{"formula": "TiV₃Rh₄", "sg": "I4/mmm, #139", "xc": "GGA-PBEsol", "volume per atom [Å³/atom]": 13.6}
{"formula": "Sc4Hf3TiIr6", "sg": "Cm", "xc": "r2SCAN meta-GGA", "volume per atom [Å³/atom]": 18.6}
{"formula": "GaAl₂NP₂", "sg": "Imm2, #44", "xc": "MACE-MPA-0 (machine-learned potential)", "volume per atom [Å³/atom]": 17.1}
{"formula": "LaO (lanthanum monoxide)", "sg": "I4̄3m, #217", "xc": "MACE-MPA-0 (machine-learned potential)", "volume per atom [Å³/atom]": 26.4}
{"formula": "Ir₃Ge", "sg": "I4/mcm, #140", "xc": "GGA-PBEsol", "volume per atom [Å³/atom]": 14.1}
{"formula": "Mg₂PbF₆", "sg": "P3̄1m, #162", "xc": "SevenNet-0+D3(BJ) (machine-learned potential)", "volume per atom [Å³/atom]": 14.1}
{"formula": "MoNi₂Al", "sg": "P4/mmm, #123", "xc": "WC", "volume per atom [Å³/atom]": 12.3}
{"formula": "Cu2ZnGeSe3Te", "sg": "Cm", "xc": "GGA-PBEsol", "volume per atom [Å³/atom]": 22.7}
{"formula": "Cs₂LiIrBr₆", "sg": "P3̄m1, #164", "xc": "DFT-LDA", "volume per atom [Å³/atom]": 27.9}
{"formula": "InAl₅", "sg": "P4/mmm, #123", "xc": "GAM", "volume per atom [Å³/atom]": 16.9}
{"formula": "Ca₂Ni", "sg": "Cmcm, #63", "xc": "MACE-MPA-0 (machine-learned potential)", "volume per atom [Å³/atom]": 28.8}
{"formula": "W₂NbGe₂Si₄", "sg": "Fmm2, #42", "xc": "rSCAN", "volume per atom [Å³/atom]": 14.3}
{"formula": "KHfBr3", "sg": "P63/mmc", "xc": "GGA-PBEsol", "volume per atom [Å³/atom]": 29.1}
{"formula": "ScInSe2", "sg": "R3m", "xc": "GGA-PBEsol", "volume per atom [Å³/atom]": 24.3}
{"formula": "Mn₂Fe₃Co₆Ge", "sg": "Immm, #71", "xc": "r2SCAN meta-GGA", "volume per atom [Å³/atom]": 11.5}
{"formula": "Li3NdBi2", "sg": "P-3m1", "xc": "r2SCAN meta-GGA", "volume per atom [Å³/atom]": 24.1, "experiment": "volume = 23.26 Å³/atom (200 K, diffraction)"}
{"formula": "Cs₃K₂AgSb₂", "sg": "R3̄m, #166", "xc": "r2SCAN meta-GGA", "volume per atom [Å³/atom]": 41.8}
{"formula": "CrWB₂", "sg": "I4₁md, #109", "xc": "SevenNet-0 (machine-learned potential)", "volume per atom [Å³/atom]": 9.5}
{"formula": "Li2Ba2ThS5", "sg": "C2/m", "xc": "r2SCAN meta-GGA", "volume per atom [Å³/atom]": 25.1}
{"formula": "Cd₄MgS₃Te₂", "sg": "Cm, #8", "xc": "GGA-PBEsol", "volume per atom [Å³/atom]": 27.9}
{"formula": "Ti6Fe2Co3Ir", "sg": "I4mm", "xc": "GGA-PBEsol", "volume per atom [Å³/atom]": 13.0}
{"formula": "SrCaIn₂Al₂Te₄Se₄", "sg": "P2, #3", "xc": "PET-MAD-S 1.6+D3(BJ) (machine-learned potential)", "volume per atom [Å³/atom]": 30.5}
{"formula": "Ba₂Ag₂Zn₄GaPb", "sg": "C2, #5", "xc": "r2SCAN meta-GGA", "volume per atom [Å³/atom]": 24.0}
{"formula": "AgHg₂InSe₄", "sg": "I4̄2m, #121", "xc": "GGA-PBEsol", "volume per atom [Å³/atom]": 28.2}